Measurements on Pd2B (Pnnm) find a volume of 12.47 Å³/atom (diffraction).
Task: estimate the DFT-PBEsol result for Pd2B (I4/mcm, No. 140).
Answer: volume 12 Å³ per atom